Computed values

* hexagonal Ge1 Si3 [No. 187]: r²SCAN computed smallest direct gap 1.03 eV
* orthorhombic Fe5 Ni5 Si6 [No. 38], double counting: fixed, bands: r2scan, kelvin: 600: r2SCAN+DMFT at 600 K with a fixed double counting, paramagnetic paramagnetic DMFT band gap 0.0 eV, largest dynamically screened local magnetic moment along a single axis in the paramagnetic phase (DMFT) 0.95 μ_B, maximum root-mean-square z component of the instantaneous local moment in DMFT 1.91 μ_B
* orthorhombic B3 Co1 Nb2 W1(131) surface [No. 63]: r²SCAN E_surf 3.33 J/m2
* triclinic Ni1 Se6 Sn1 Y2 [No. 1]: r2SCAN+rVV10 ΔEf -1.25 eV/atom
* triclinic Cr1 P4 Zn3 [No. 1]: r2SCAN+rVV10 ΔEf -0.28 eV/atom
* monoclinic Al1 Ge3 N5 [No. 8]: r²SCAN ΔEf -0.44 eV/atom
* monoclinic Cu2 Mo1 O3 [No. 11]: r²SCAN ΔEf -1.33 eV/atom
* monoclinic Ga1 Mn2 Ni3 [No. 12]: OFR2 net magnetization 0.00 μ_B/atom
* CaLa2ZrSe6 [P21/c]: r2SCAN+rVV10 crystallographic density Dx 5.41 g/cm3, decomposition energy (negative if stable) 59 meV atom⁻¹, cohesive energy per atom 5.38 eV/atom
* tetragonal Co5 Ge5 Li1 Mo4(121) surface [No. 82], no spin: r2SCAN+rVV10 (remark: may be polar) E_surf 2.50 J/m2
* monoclinic Ge1 In2 N4 Zn1 [No. 7]: r²SCAN mean atomic volume 13.3 Å³/atom
* triclinic Ag5 S4 Ti1 [No. 2]: r2SCAN+rVV10 (remark: the magnetic order is undecided) maximum atomic magnetic moment μ_max 0.32 μ_B, magnetisation μ0M 0.00 T, magnitude of the spin polarization at the Fermi level 0.00 %, energy by which FM order is favored over the best competing order -3 meV per magnetic atom
* monoclinic In5 S4 Sc1 [No. 11]: r2SCAN+rVV10 computed energy gap 0.00 eV
* orthorhombic Ni1 O5 Zn1 Zr1 [No. 19]: r2SCAN+U net magnetization 0.12 μ_B/atom
* cubic Mg1 Nb1 [No. 221]: r²SCAN crystallographic density Dx 5.18 g/cm3, decomposition energy (negative if stable) 550 meV atom⁻¹, cohesive energy per atom 3.52 eV/atom, electronic density of states at the Fermi level N(EF) 1.18 per eV per atom
* hexagonal Cu1 In3 La2 [No. 191]: r²SCAN mean atomic volume 26.8 Å³/atom
* monoclinic Mg1 Te3 Zr1 [No. 10]: r2SCAN+rVV10 crystallographic density Dx 5.67 g/cm3, decomposition energy (negative if stable) 95 meV atom⁻¹, cohesive energy per atom 4.01 eV/atom, electronic density of states at the Fermi level N(EF) 0.39 per eV per atom
* hcp iron monohydride: r²SCAN maximum atomic magnetic moment μ_max 2.49 μ_B, magnetisation μ0M 2.19 T, magnitude of the spin polarization at the Fermi level 64 %, energy by which FM order is favored over the best competing order 40 meV per magnetic atom; vs measured: FeH (ε' (double hcp), P63/mmc): saturation moment per atom = 1.1 μB (0 K, approximate, x about 1)
* PaRu3B [Pm-3m]: r²SCAN net magnetization 0.00 μ_B/atom
* B20 iron monosilicide: r²SCAN shear modulus μ 134 GPa, Young's modulus (Y) 328 GPa; vs measured: shear modulus = 116.5 GPa (ultrasonic interferometry with synchrotron X-rays), Young's modulus = 312 GPa (polycrystal, 273 K, flexural resonance)
* RbK3Na2Al2H12 [P-4m2]: r²SCAN incompressibility 29 GPa
* monoclinic As4 La2 Sr3 [No. 12]: PET-MAD, harmonic, on a structure that the potential relaxed and DFT didn't lowest zone-center optical phonon frequency (MLIP, imaginary shown as negative) 7 cm⁻¹, highest Γ-point phonon frequency without LO-TO splitting (machine-learning potential) 196 cm⁻¹, lowest cell-doubling zone-boundary phonon frequency (MLIP, imaginary modes shown as negative) 3 cm⁻¹, frequency of the most unstable phonon mode with a machine-learned interatomic potential (negative, or 0 if all modes are stable) 0 cm⁻¹, phonon ω_max (MLIP) 213 cm⁻¹, average phonon frequency from a machine-learning interatomic potential 116 cm⁻¹
* trigonal Br6 Ca1 Ge2 [No. 162]: HSE computed smallest direct gap 3.44 eV, computed band gap with SOC 3.41 eV
* hexagonal N6 Nb5 [No. 193]: r²SCAN incompressibility 288 GPa